Calculated properties

GaMnZr2Hf3Sb2 (Amm2, #38), FM by r2SCAN meta-GGA => mean density of states in a window of roughly ±0.4 eV centred on EF 0.495 states/eV per atom, spin polarization P close to the Fermi level 9.35 %, maximum site-projected spin moment 4.207 Bohr magnetons
RuNiSmGe2 (I-4m2, #119), at 4.5 GPa by GGA-PBEsol => net magnetization 1.16 μ_B/atom
C6H3Cl2NO2 (P21/m, #11) by AM05 => hole conductivity effective mass (directional harmonic mean) 4.549 mₑ
C2F6Hg2O6S2 (P-1, #2), at 6 GPa by r²SCAN+D3(BJ) => lowest zone-center optical phonon frequency (negative if imaginary) 35.54 cm^-1
ilmenite-type SnCaO3 by GGA-PBEsol => photon energy at which the absorption coefficient reaches 10 μm⁻¹ 4.046 eV, 589 nm reflectivity 12.26 %, refractive index at a wavelength of 589 nm 2.078, k (589 nm) 0.000, refractive index at a wavelength of 193 nm 2.429, k (193 nm) 0.534
HgS (R3m, #160) by Stillinger-Weber (force field) => average volume per atom 25.1 A^3/atom; vs expt.: HgS (F-43m): volume 25.05 Å³/atom (diffraction)
Ti3P (I-4, #82) by PBEsol+DMFT => computed VBM–CBM gap 0.00 eV
C24H18N6 (P-1, #2) by PET-OMAD-S+D3(BJ) (machine-learned potential) => lowest zone-center optical phonon frequency (negative if imaginary) 33.65 cm^-1